Calculated properties

When Cd4TeS3 (P-43m) (+1.6% uniaxial strain along [111]) is calculated with PET-MAD-S 1.6+D3(BJ) (machine-learned potential) (remark: without LO-TO splitting), the top zone-centre optical mode is 272 cm^-1.
We ran DFT (PBEsol) on a sheet of GeTe (strained +1% along both in-plane axes) and found that its lowest q = 0 optical phonon frequency ν_opt (minus sign if imaginary) is 55.57 cm^-1.
When Al2NP (R3m, rhombohedral) is calculated with r2SCAN+D3(BJ)-ATM, the lowest q = 0 optical phonon frequency ν_opt (minus sign if imaginary) is 161.0 cm^-1.
We ran DFT-LDA on HfSnO4 (Cmmm) (+0.8% biaxial strain in the (100) plane) and found that its atomic volume is 12.1 Å³ per atom.
When GeN4Si2 (Imma, orthorhombic) ((001) biaxial strain, ε = -0.8%) is calculated with DFT (PBE), the lowest q = 0 optical phonon frequency ν_opt (minus sign if imaginary) is 165.7 cm^-1.
When FeNi2O6Sb (R3, rhombohedral) is calculated with PET-OMat-S (machine-learned potential), the elastic tensor component C44 is 75.28 GPa.
We ran DFT (PBEsol) on CrSi2-type Al2W (P6_222, hexagonal) (remark: doubtful: the cell is unstable against strain in DFT) and found that its elastic tensor component C11 is 295.1 GPa, its elastic tensor component C12 is 95.39 GPa, its elastic tensor component C13 is 86.23 GPa, its elastic tensor component C33 is 391.0 GPa and its elastic tensor component C44 is -132.6 GPa.
When ordered ZnS0.625Se0.375 (P3m1, trigonal) ((0001) biaxial strain, ε = +2%) is calculated with GLLB-SC, the directional harmonic mean hole mass ⟨1/mh*⟩⁻¹ is 0.474 m₀.
When GaAl3N4 (P-43m) is calculated with DFT (PBEsol) (remark: without LO-TO splitting), the top zone-centre optical mode is 703 cm^-1.
Experimentally, As2Pt (Pa-3) has a volume of 17.71 Å³/atom (diffraction). We ran DFT (PBE) on pyrite-type As2Pt and found that its atomic volume is 18.5 Å³ per atom.
Measurements on unstrained Al2CdS4 (tetragonal, I-4) find a band gap of 4.2 eV (approximate). We ran HSE06@PBE on defect chalcopyrite Al2CdS4 ((110) biaxial strain, ε = -1%) and found that its calculated Eg (direct) is 3.996 eV.
When AlAs3GaIn (P3m1, trigonal) ((0001) biaxial strain, ε = -4.5%) is calculated with B3LYP, the calculated Eg (direct) is 0.954 eV.